formula  space group  system  method  result  experiment
Ag2HgSiS4  Pmn21  -  LC-ωPBE  calculated smallest direct gap 6.764 eV  -
Mg2GeO4  Fddd  -  GGA-PBEsol  calculated smallest direct gap 3.143 eV  Mg2GeO4 (spinel, Fd-3m): optical gap = 5.1 eV (film, spectroscopic ellipsometry)
wakefieldite (YVO₄)  -  at 6 GPa  HSE06  calculated smallest direct gap 4.500 eV  YVO4 (I41/amd) at ambient pressure: optical gap = 3.7 eV (powder, 295 K, inflection point of the photoluminescence excitation edge)
Mg₃BN₃  P4/mmm, tetragonal  +1.2% uniaxial strain along [001]  HSE06  calculated smallest direct gap 1.571 eV  -
Li₂PbO₃  C2/c, monoclinic  -  r2SCAN+rVV10  calculated smallest direct gap 1.713 eV  -
B₄P₃Sb  P3m1, trigonal  +1% uniaxial strain along [1-100], other dimensions held  HSE06  calculated smallest direct gap 1.809 eV  -
YHAt₂  P6₃/mmc, hexagonal  -  HSE06+D3  calculated smallest direct gap 3.582 eV  -
MgSiO3 post-perovskite  Cmcm  -  LDA  calculated smallest direct gap 5.137 eV  MgSiO3 (enstatite, Pbca): band gap = 8.8 eV (300 K, normal-incidence specular reflectance)
Mg₂SeTe  R3m, rhombohedral  -2.4% biaxial strain in the (0001) plane  r²SCAN  calculated smallest direct gap 2.269 eV  -
CaGeN2  I-42d  -  WC  calculated smallest direct gap 2.628 eV  -
KAgTe  P6₃/mmc, hexagonal  -  r²SCAN  calculated smallest direct gap 0.928 eV  -
Ga₃AlP₂Sb₂  P3m1, trigonal  on the lattice of Ga3AlP2As2  N12-SX  calculated smallest direct gap 0.548 eV  -
PbHfO3  R3m  -2.25% biaxial strain in the (0001) plane, other dimensions held  GGA-PBEsol  calculated smallest direct gap 2.850 eV  unstrained PbHfO3 (perovskite, Pbam): band gap = 3.4 eV (optical measurement)
Al₅N₂P₂As  Imm2, orthorhombic  -  HSE06  calculated smallest direct gap 2.449 eV  -
Ba3TiSe5  I4/mcm  -  HSE06  calculated smallest direct gap 1.787 eV  -
PbZn₃STe₃  R3m, rhombohedral  -  optB88-vdW  calculated smallest direct gap 0.234 eV  -
Sr₃OSe₂  P3̄m1, trigonal  on the lattice of Sr3OS2  DD-RSH-CAM  calculated smallest direct gap 3.981 eV  -
InGaAlP3  Pmm2  -  HISS  calculated smallest direct gap 2.496 eV  -
MgCd2Cl6  C2/m  -  HSE06+D3(BJ)  calculated smallest direct gap 5.366 eV; hole mass (harmonic mean over directions) 1.520 m_e; shear modulus (Hill average) 12.08 GPa; Young's modulus (Hill average) 31.11 GPa; Poisson's ratio (Hill average) 0.288  -
Sn₂ZrS₃Se₃  P3m1, trigonal  at 2 GPa  GW (G₀W₀@HSE06)  calculated smallest direct gap 1.870 eV  -
LiInTe2  P-3m1  +1.5% uniaxial strain along [11-20], other dimensions held  GW (G₀W₀@HSE06)  calculated smallest direct gap 1.703 eV  unstrained LiInTe2 (chalcopyrite, I-42d): band gap = 1.46 eV
B3As2Sb  Imm2  -  HSE06  calculated smallest direct gap 2.058 eV  -
ScGe₂NbO₈  I4̄, tetragonal  -  HSE06  calculated smallest direct gap 4.673 eV  -
Ba₄P₂ClBr  P2/m, monoclinic  -  mTASK  calculated smallest direct gap 2.831 eV  -
MgZnS₂  I4̄2d, tetragonal  +1% uniaxial strain along [110]  MS1  calculated smallest direct gap 3.428 eV  -
CdZn₂S₂Se  C222, orthorhombic  +0.5% biaxial strain in the (001) plane  TASK  calculated smallest direct gap 2.274 eV  -
Mg₂C₃  C2/m, monoclinic  -  HSE06  calculated smallest direct gap 3.129 eV  -
Cs₃OI  Pm3̄m, cubic  -  HSE06  calculated smallest direct gap 1.595 eV  -
2H-SnS₂  -  -  HSE06+D3(BJ)  calculated smallest direct gap 2.782 eV  smallest direct gap = 2.88 eV (optical measurement)
GaAl₂BAs₄  P3m1, trigonal  -  B3PW91  calculated smallest direct gap 1.151 eV  -
LaWN₃  P2₁/m, monoclinic  -  DD-RSH-CAM  calculated smallest direct gap 3.027 eV  LaWN3 (R3c): smallest direct gap = 2.2 eV (powder)
rock salt MgSe  Fm3̄m, cubic  -  DD-r2SCANH  calculated smallest direct gap 4.354 eV  MgSe (zinc blende, F-43m): band gap = 4.05 eV (300 K)